DFT (PBEsol) run on CuCoPtNi (Pmmm) finished: volume = 12.0 Å3/atom
MACE-MPA-0 (machine-learned potential) run on AlHgO6Zr2 (Pmm2, #25), at a pressure of 5 GPa finished: volume = 13.8 Å3/atom
DFT (r2SCAN) run on D023 ZrAl3 (I4/mmm), +4.5% biaxial strain in the (001) plane finished: volume = 18.4 Å3/atom [experimental value: unstrained ZrAl3 (I4/mmm): volume 17.28 Å³/atom (diffraction)]
PET-MAD-S 1.6 (machine-learned potential) run on ClLiNiO6 (P312, #149) finished: volume = 9.4 Å3/atom
DFT (PBE) run on A15 Nb3Os (Pm-3n) finished: volume = 17.1 Å3/atom [experimental value: volume 16.93 Å³/atom (diffraction)]
AM05 run on AuCo3 (Pm-3m, #221) finished: volume = 12.0 Å3/atom
DFT (PBE) run on NTeZr2 (Pmm2, #25), biaxial ε_∥ = +3%, (100) plane finished: volume = 19.3 Å3/atom
PBE+U run on Sr4Mn6WO16 (I-4m2) finished: volume = 17.1 Å3/atom
PET-OMat-S (machine-learned potential) run on wurtzite SiGe (P63mc), -2.4% biaxial strain in the (0001) plane finished: volume = 21.1 Å3/atom
DFT (LDA) run on TiW3 (P2/m, #10), +1.5% [001] uniaxial strain finished: volume = 15.3 Å3/atom
rSCAN run on ordered InP0.25As0.75 (Cm, #8) finished: volume = 27.7 Å3/atom
DFT (PBEsol) run on AgMo7 (C2/m, #12), biaxial ε_∥ = +1%, (001) plane finished: volume = 15.6 Å3/atom
DFT (r2SCAN) run on Mo4TaTi (P2/m, #10), biaxial ε_∥ = +1.5%, (001) plane finished: volume = 16.3 Å3/atom
rev-vdW-DF2 run on In2PI (P-6m2), at 1 GPa finished: volume = 35.4 Å3/atom
SevenNet-0 (machine-learned potential) run on CCr2Mo4N5 (P3m1, #156) finished: volume = 9.8 Å3/atom
SevenNet-0 (machine-learned potential) run on ordered InP0.4Sb0.6 (I-4m2, #119) finished: volume = 32.3 Å3/atom
DFT (PBE) run on Heusler TiFe2Sn (Fm-3m), -0.5% biaxial strain in the (001) plane finished: volume = 13.7 Å3/atom [experimental value: unstrained TiFe2Sn (Fm-3m): volume 13.96 Å³/atom (diffraction)]
PET-MAD-S 1.6 (machine-learned potential) run on ordered Hf0.75Zr0.25O2 (P-4m2, #115) finished: volume = 11.2 Å3/atom
DFT (r2SCAN) run on zirconium(IV) sulfide (Pca2_1, #29) finished: volume = 20.2 Å3/atom
DFT (r2SCAN) run on ordered Ta1.5Nb0.5O5 (Pmm2, #25), +1.5% [001] uniaxial strain finished: volume = 12.5 Å3/atom
DFT (PBE) run on PbLiOF (P4/nmm) finished: volume = 13.4 Å3/atom
PET-OMat-S (machine-learned potential) run on O8Si3Zr (C2/m, #12) finished: volume = 9.2 Å3/atom
DFT (PBEsol) run on ScIn4GaN6 (C2/m), -2.4% biaxial strain in the (001) plane finished: volume = 11.6 Å3/atom
DFT (PBEsol) run on Ba2YNbO6 (Fm-3m) finished: volume = 14.9 Å3/atom [experimental value: volume 14.99 Å³/atom (diffraction)]